Simulation summary

formula & symmetry & system & functional & remark & result & observed \\
\hline
K2TaSbO6 & P4/mmm & - & revTPSS & doubtful & harmonic mean of the directional hole effective masses 1.194 mₑ & - \\
wurtzite CdO & P63mc & - & r2SCAN & - & C33 92.76 GPa; C44 19.00 GPa; Poisson's ratio (Hill) 0.429; aggregate compressional wave velocity VP 4.311 km s⁻¹; polycrystalline transverse sound velocity 1.519 km s⁻¹; Debye temperature from elastic constants 202.1 K & CdO (cubic, Fm-3m): Debye temperature 415 K \\
WMn4Co10Ge5 & R-3m & - & PBE & - & E_form -0.18 eV per atom & - \\
TaRhCo2 & P4/mmm & - & SevenNet-0 (machine-learned potential) & - & lowest zone-center optical phonon frequency (negative if imaginary) 61.13 cm^-1 & - \\
Ga2AlP2As & P3m1 & - & WC & - & conduction-band effective mass 0.09 mₑ & - \\
CdZn5O6 & R3 & - & PBEsol & - & E_form -1.40 eV per atom & - \\
titanium dioxide (TiO2) & P42/nmc & - & revPBE & - & E_form -2.77 eV per atom & TiO2 (phase not stated): formation enthalpy -944.7 kJ/mol (298 K) \\
LiSbBr4 & R-3m & - & PET-MAD-S 1.6+D3(BJ) (machine-learned potential) & - & arithmetic mean of the Voigt and Reuss shear moduli 10.68 GPa; aggregate Young's modulus Y (VRH) 28.90 GPa; C11 43.14 GPa; C12 20.39 GPa; C13 29.19 GPa; C33 59.98 GPa & - \\
CdHgZn2S4 & P3m1 & P = 6 GPa & MACE-MPA-0 (machine-learned potential) & - & volume per atom 21.4 Å³ per atom & - \\
Cu2NiSn & Pm & - & PET-OMat-S (machine-learned potential) & - & E_form -0.06 eV per atom & Cu2NiSn (alloy, Fm-3m): formation enthalpy -56.39 kJ/mol (298 K, tin solution drop calorimetry) \\
manganese(II) chloride (MnCl2) & C2/m & under biaxial strain of -2.4% in the (001) plane & rVV10 & - & largest Cl–ligand distance in the first coordination shell 2.535 Å; εzz (z normal to the (001) plane) 1.936 % & - \\
NbMoPt6 & P-6m2 & +2% uniaxial strain along [0001] & rev-vdW-DF2 & - & DOS near EF (about ±0.2 eV) 0.587 states/eV per atom; E_strain 6.320 meV per atom; axial stress under uniaxial loading (tensile positive) 6.480 GPa & - \\
MnFeCo3Ni3 & Pmm2 & same cell size and shape as MnFePd3Ni3 & vdW-DF & - & net spin moment 1.63 μ_B/atom & - \\
CsCl-type cobalt monosilicide & Pm-3m & - & PBE & - & DOS near EF (about ±0.2 eV) 0.849 states/eV per atom; spin polarisation near the Fermi level -57.25 %; largest local magnetic moment (spin contribution) 0.549 μB & - \\
CdSn3O4 & - & freestanding sheet & HSE06@PBE & - & calculated lowest direct band-gap energy E_dir 2.614 eV & - \\
FePdNi6 & P4/mmm & under biaxial strain of +3% in the (001) plane & PBEsol & - & net spin moment 0.84 μ_B/atom & - \\